[r2SCAN] strontium yttrium sulfide (SrY2S3) (P-3m1), started as P-3m1 (form 1): lattice constant a = 3.992 Å, lattice constant c = 19.86 Å, density = 4.382 g/cm³, mean distance to the nearest neighbour = 2.808 Å, shortest distance from Y to another atom = 2.764 Å
[PET-OMat-S (machine-learned potential)] MnAu6Ag2 intermetallic (C2/m): shear modulus (Hill average) = 26.29 GPa, Young's modulus (Hill average) = 73.43 GPa, Poisson's ratio (Hill average) = 0.396, longitudinal speed of sound in a polycrystal = 3.168 km/s, transverse speed of sound in a polycrystal = 1.312 km/s, elastic Debye temperature = 170.1 K
[MACE-MPA-0 (machine-learned potential)] cobalt germanide (Co5Ge) (P-3m1), at 5 GPa: volume = 11.1 Å³/atom
[v2-sregTM] titanium tungsten chromium nitride (TiW2CrN4) (P-6m2) (remark: doubtful): spin polarisation near the Fermi level = 58.33 %, largest spin moment on one atom = 1.707 μB
[HSE06] wurtzite MgS (P63mc): calculated smallest direct gap = 4.547 eV
[MACE-MPA-0 (machine-learned potential)] strontium magnesium bismuth oxide (SrMg2Bi2O8) (R-3): shear modulus (Hill average) = 14.36 GPa, Young's modulus (Hill average) = 39.33 GPa, elastic constant C11 = 111.0 GPa, elastic constant C12 = 62.11 GPa, elastic constant C13 = 29.96 GPa, elastic constant C33 = 47.73 GPa
[HSE06] erbium aluminum silicide (ErAlSi2) (P-3m1): net moment = 0.75 μB/atom
[rev-vdW-DF2] HNiS2 (Pmn21), on the lattice of HRhS2: reflectance at 589 nm = 44.43 %, refractive index at 589 nm = 2.265, extinction coefficient at 589 nm = 2.376, refractive index at 193 nm = 1.684, extinction coefficient at 193 nm = 0.909
[r2SCAN] aluminum zirconium hafnium oxide (Al4ZrHfO10) (Amm2): energy of formation = -3.46 eV/atom
[PBEsol] AuVTe2 (R-3m), at 15 GPa: volume = 19.5 Å³/atom
[SevenNet-0 (machine-learned potential)] scandium nitride (Sc3N) (R-3c), -0.5% biaxial strain in the (10-10) plane: volume = 18.4 Å³/atom
[r2SCAN] LaLu2Co2B2O3 (I4/mmm): volume = 12.4 Å³/atom
[PBEsol] PtNi2Cu2Al5 intermetallic (P4mm) (remark: without LO-TO splitting): top optical phonon = 370 cm-1
[HSE06] AsGa6N4P (P3m1): calculated band gap = 0.00 eV
[PET-MAD-S 1.6 (machine-learned potential)] zincblende indium monoantimonide (F-43m): volume = 35.0 Å³/atom; vs measured: volume = 34.12 Å³/atom (diffraction)
[PET-OMat-S (machine-learned potential)] Sr2Cu2Al intermetallic (R-3m), +1.2% biaxial strain in the (0001) plane: volume = 30.1 Å³/atom
[PET-OMat-S (machine-learned potential)] ruthenium titanium oxide (RuTi2O6) (P312), -1.5% biaxial strain in the (0001) plane: volume = 10.4 Å³/atom
[revTPSS] magnesium cadmium mercury sulfide (MgCd2Hg2S5) (R3m): mean electron mass = 0.09 m_e
[HSE06] copper cadmium scandium telluride (CuCd2ScTe4) (Ama2): density = 5.298 g/cm³, mean distance to the nearest neighbour = 2.685 Å, lattice constant a = 9.125 Å, lattice constant b = 9.030 Å, lattice constant c = 12.84 Å
[PBEsol+U] indium iron gallium fluoride (InFeGaF6) (C2), spins up-up-down-down: calculated band gap = 3.13 eV
[PBEsol] rubidium calcium lead bromide (Rb2CaPbBr6) (Fm-3m): hole mass (harmonic mean over directions) = 1.018 m_e
[MACE-MPA-0 (machine-learned potential)] grumiplucite (Bi2HgS4): energy of formation = -0.31 eV/atom
[PBEsol+DMFT] yttrium palladium copper silicide (YPd4Cu2Si) (R-3m): largest lasting moment of a d shell in the paramagnet = 0.015 μB, largest instantaneous moment of a d shell = 0.687 μB, mass enhancement of the quasiparticles = 1.007
[PBEsol] hcp elemental ruthenium, +1.6% biaxial strain in the (0001) plane, other dimensions held: density of states within about 0.2 eV of the Fermi level = 0.804 states/eV per atom, mean Fermi velocity = 6.752 10⁵ m/s, energy relative to the unstrained cell = 16.52 meV/atom, mean in-plane stress, positive in tension = 11.94 GPa
[MACE-MPA-0 (machine-learned potential)] lead zinc telluride (PbZnTe2) (P4/mmm): energy of formation = -0.19 eV/atom
[HSE06] Ca2Co3Cd intermetallic (R-3m), spins 120° order: calculated band gap = 0.00 eV
[r2SCAN] AsCrOSi (Pmmn), spins up-down-up-down: largest spin moment on one atom = 3.325 μB, energy relative to the parallel start = -115.6 meV per Cr atom
[MVS] CdAlAsTe (R3m): hole mass (harmonic mean over directions) = 0.345 m_e
[PET-OMat-S (machine-learned potential)] AlInB8P6Sb4 (Pm), -1% uniaxial strain along [010]: volume = 16.4 Å³/atom
[r2SCAN] V5Al4 intermetallic (I4/mmm): lattice constant a = 8.671 Å, lattice constant c = 3.376 Å, density = 4.745 g/cm³, mean distance to the nearest neighbour = 2.595 Å, shortest distance from V to its first shell of neighbours = 2.563 Å, longest distance from V to its first shell of neighbours = 2.972 Å
[LDA] gold scandium indium sulfide (Au2ScInS4) (P2221) (remark: doubtful: it includes the strain energy of another functional's geometry): energy of formation = -0.71 eV/atom
[HSE06] GeO4Si (Cmmm): calculated smallest direct gap = 5.124 eV